polar orthorhombic ZrO₂ by HSE06@PBE => calculated min. direct gap 6.092 eV; vs lab value: ZrO2 (monoclinic, P21/c): smallest direct gap 5.3 eV (electron energy loss spectroscopy)
In₂AlSb₂As (space group P3m1) by PBEsol => volume 31 Å3/atom